| Formula | Space group | Case | Theory | Remark | Result | measured |
|---|---|---|---|---|---|---|
| tetragonal WO3 | P4/ncc | - | LAK | - | computed smallest direct gap 1.683 eV | WO3 (P21/c): smallest direct gap = 3.5 eV (direct optical gap, photoelectrochemical) |
| GeBiSbS4 | - | free-standing 2D crystal | MS2 | doubtful | valence band maximum below the vacuum level 5.23 eV | - |
| In2Ga4As5Sb | P3m1 | -1% axial strain in the [11-20] direction | PET-OMat-S (machine-learned potential) | - | ΔE vs. the undeformed cell 0.633 meV/atom; uniaxial normal stress (compression negative) -0.735 GPa | - |
| lanthanum orthotantalate (LaTaO4) | P2/c | - | DFT (r2SCAN) | - | lowest zone-centre optic mode frequency (negative when imaginary) 101.7 cm^-1 | - |
| Ag2PbPBr | Cmmm | - | PW91 | - | electronic density of states near the Fermi level (within about 0.2 eV) 0.326 states/eV per atom | - |
| AlMoN2 (aluminum molybdenum nitride) | R-3m | - | DFT (PBEsol) | - | average volume per atom 9.0 Å^3/atom | - |
| AgGaSeTe | P4/mmm | - | vdW-DF-C09 | - | electronic density of states near the Fermi level (within about 0.2 eV) 0.441 states/eV per atom; ⟨v_F⟩ 7.877 10⁵ m/s | - |
| In3Al3PAs5 | P3m1 | - | DFT-LDA | - | hole effective mass (harmonic mean over directions) 0.131 m_e | - |
| ordered W0.25Mo0.75Te2 | Pm | +2% equibiaxial strain in (001), other strain components zero | PBE+D3(BJ) | - | electronic density of states near the Fermi level (within about 0.4 eV) 0.370 states/eV per atom; ΔE vs. the undeformed cell 10.54 meV/atom; mean in-plane normal stress in the tension-positive convention 3.496 GPa | - |
| InBN2 | P-6m2 | same cell size and shape as GaBN2 | rSCAN | - | electronic density of states near the Fermi level (within about 0.2 eV) 0.300 states/eV per atom; ⟨v_F⟩ 3.000 10⁵ m/s | - |
| Cu3In5 intermetallic | Pm | (001) biaxial strain, ε = -0.5% | DFT (PBEsol) | - | distance from Cu to its farthest first-shell neighbor 3.313 Å; strain component in the direction normal to (001) 0.560 % | - |
| thallium tetrafluoroaluminate (TlAlF4) | C2/c | - | DFT-LDA | - | average volume per atom 12.7 Å^3/atom | TlAlF4 (P4/mmm): volume = 14.36 Å³/atom (diffraction) |
| SnMoTe4 (tin molybdenum telluride) | P3m1 | - | rVV10 | - | electronic density of states near the Fermi level (within about 0.2 eV) 0.656 states/eV per atom | - |
| zinc germanium dinitride (ZnGeN2) | P3m1 | - | DFT (r2SCAN) | - | ρ_calc 5.978 g/cm^3; avg. NN distance r_NN 1.870 Å; unit-cell parameter a 3.170 Å; c-axis lattice parameter 5.298 Å; minimum Zn–neighbor distance d_min 1.964 Å | - |
| ordered PdGe0.25Si0.75 | R3 | - | DFT (PBE) | - | electronic density of states near the Fermi level (within about 0.2 eV) 0.305 states/eV per atom | - |
| K3NaFeCl6 (potassium sodium iron chloride) | R-3m | - | DFT (PBEsol) | - | highest spin magnetic moment among all atomic sites 3.477 μB | - |
| ordered Na0.5Li0.5Se | P63/mmc | - | PET-OMat-S (machine-learned potential) | without LO-TO splitting | maximum zone-center phonon frequency (no LO-TO splitting) 223 cm^-1 | - |
| Pb2TiNbO6 (lead titanium niobium oxide) | P4/mmm | - | DFT (PBE) | - | net magnetization 0.00 μB per atom | - |
| ordered InSe0.5S0.5 | - | free-standing 2D crystal | DFT (r2SCAN) | doubtful | electron affinity (EA) 4.26 eV | - |
| silicon dioxide (SiO2) | C2 | - | DFT (r2SCAN) | - | computed smallest direct gap 6.390 eV | SiO2 (P42/mnm): optical gap = 8.75 eV (single crystal, 290 K, optical absorption threshold) |
| W3TiS7Se | P3m1 | - | rev-vdW-DF2 | - | ρ_calc 6.758 g/cm^3; avg. NN distance r_NN 2.430 Å; unit-cell parameter a 3.219 Å; c-axis lattice parameter 24.72 Å; average nearest-neighbor distance at the 6-coordinate Ti site 2.409 Å | - |
| ordered LiTa0.5Nb0.5O3 | R3 | (0001) biaxial strain, ε = +0.8% | DFT-LDA | - | hole effective mass (harmonic mean over directions) 2.598 m_e; ΔE vs. the undeformed cell 0.774 meV/atom; mean in-plane normal stress in the tension-positive convention 1.940 GPa | - |
| ordered Sn0.5Ge0.5 | P3m1 | (0001) biaxial strain, ε = +1% | DFT (r2SCAN) | - | strain component in the direction normal to (0001) -0.354 % | - |
| Ti2RhAl | P4/mmm | - | MACE-MPA-0 (machine-learned potential) | doubtful: it relaxed to a cell whose proportions differ from the given one's by over 8% | lowest zone-centre optic mode frequency (negative when imaginary) 108.0 cm^-1 | - |
| Lu4Ti3O12 (lutetium titanium oxide) | R-3 | under 8 GPa pressure | rev-vdW-DF2 | - | electron band mass 1.31 m_e | - |
| ordered PbS0.4Se0.4Te0.2 | R-3m | - | DFT (PBEsol) | doubtful: the gap is so narrow that the bands may be inverted | electron band mass 0.11 m_e | - |
| Ga5AlAs5Bi | P3m1 | - | MACE-MPA-0 (machine-learned potential) | - | average volume per atom 25.0 Å^3/atom | - |
| tellurium(II) bromide (TeBr2) | P42/mnm | - | GLLB-SC | - | electron band mass 0.53 m_e | - |
| ordered Ge0.5Sn0.5O2 | Cmmm | - | DFT (PBE) | - | average volume per atom 11.1 Å^3/atom | - |
| ordered In0.5Ga0.5S0.25Se0.75 | - | free-standing 2D crystal, in-plane ε_xx = ε_yy = +1.5% | HSE06@PBE | - | computed band gap E_g 2.29 eV | - |
| CaCdO2 (calcium cadmium oxide) | P4/mmm | - | DFT (PBE) | - | computed band gap E_g 0.31 eV | Cd0.5Ca0.5O (alloy, Fm-3m): optical gap = 2.83 eV |
| CdCoO2 (cadmium cobalt oxide) | Pmmm | - | SevenNet-l3i5 (machine-learned potential) | - | average volume per atom 12.0 Å^3/atom | - |